DFT results

As measured, TiLiS2 (P-3m1) has a volume of 16.03 Å³/atom (diffraction).
Q: What does DFT (LDA) give for TiLiS2 (R3m, No. 160)?
A: The cell volume per atom is 15 Å^3/atom.

Q: What does DFT (r2SCAN) give for ZnV3 (Cmmm, No. 65)?
A: The cell volume per atom is 13 Å^3/atom.

Q: What does DFT (r2SCAN) give for AlMn2C (P63/mmc, No. 194)?
A: The cell volume per atom is 11 Å^3/atom.

Q: What does DFT (r2SCAN) give for Al2Ta (I41/amd, No. 141)?
A: The cell volume per atom is 16 Å^3/atom.

Task: estimate the r²SCAN+U result for Ti3Sr2O8 (C2/m, No. 12).
Answer: cell volume per atom 12 Å^3/atom

Task: estimate the r²SCAN+rVV10 result for NbTi5C3 (C2/m, No. 12).
Answer: cell volume per atom 13 Å^3/atom

When Li3SbO4 (P2/c) is measured, the volume is 9.49 Å³/atom (293 K, diffraction).
Q: What does r²SCANh give for Li3SbO4 (P2/c, No. 13)?
A: The cell volume per atom is 9 Å^3/atom.

Task: estimate the DFT (r2SCAN) result for CuBTeS (Cc).
Answer: cell volume per atom 18 Å^3/atom

Q: What does r²SCAN+rVV10 give for B2CS (I-42d, No. 122)?
A: The cell volume per atom is 9 Å^3/atom.

Q: What does hybrid DFT (HSE06) give for ZnCa2AsN (P4/mmm, No. 123)?
A: The cell volume per atom is 19 Å^3/atom.

Task: estimate the r²SCAN+D4 result for Ir3Sc4 (R-3m, No. 166).
Answer: cell volume per atom 18 Å^3/atom

Q: What does r²SCAN+U give for Li4Ni3Ti5O16 (P21)?
A: The cell volume per atom is 10 Å^3/atom.

Q: What does DFT (r2SCAN) give for Nd3ZnO (I4/mcm) (no spin)?
A: The cell volume per atom is 24 Å^3/atom.

Q: What does DFT (r2SCAN) give for SnGaZnSb3 (I-42d, No. 122)?
A: The cell volume per atom is 31 Å^3/atom.

Measurements on Bi3Ba2 (Immm) find a volume of 38.43 Å³/atom (293 K, diffraction).
Task: estimate the DFT-PBEsol result for Bi3Ba2 (Immm, No. 71).
Answer: cell volume per atom 38 Å^3/atom

Q: What does DFT (r2SCAN) give for Hf3SiN (Cmcm, No. 63)?
A: The cell volume per atom is 16 Å^3/atom.

In experiments on BaMg2Bi2 (P-3m1), the volume is 33.63 Å³/atom (diffraction).
Task: estimate the r²SCAN+rVV10 result for BaMg2Bi2 (P-3m1).
Answer: cell volume per atom 34 Å^3/atom

Task: estimate the r²SCAN+rVV10 result for Si8Te7Se (R3m, No. 160).
Answer: cell volume per atom 24 Å^3/atom

As measured, BaSb2O6 (P-31m) has a volume of 15.59 Å³/atom (294 K, diffraction).
Q: What does r²SCAN+rVV10 give for BaSb2O6 (P-31m, No. 162)?
A: The cell volume per atom is 16 Å^3/atom.

Task: estimate the DFT (r2SCAN) result for Pt3CeB (P4mm, No. 99).
Answer: cell volume per atom 16 Å^3/atom

Task: estimate the r²SCAN+U result for Ca6AlCr3Si6O24 (C2/c).
Answer: cell volume per atom 11 Å^3/atom

Q: What does DFT (r2SCAN) give for GaSc2Te (Cmcm, No. 63)?
A: The cell volume per atom is 23 Å^3/atom.

In experiments on V3TlO8 (P21/m), the volume is 13.55 Å³/atom (diffraction).
Task: estimate the DFT (r2SCAN) result for V3TlO8 (P21/m, No. 11).
Answer: cell volume per atom 14 Å^3/atom

Q: What does DFT (r2SCAN) give for Ti4ZnGa5 (P4/m)?
A: The cell volume per atom is 15 Å^3/atom.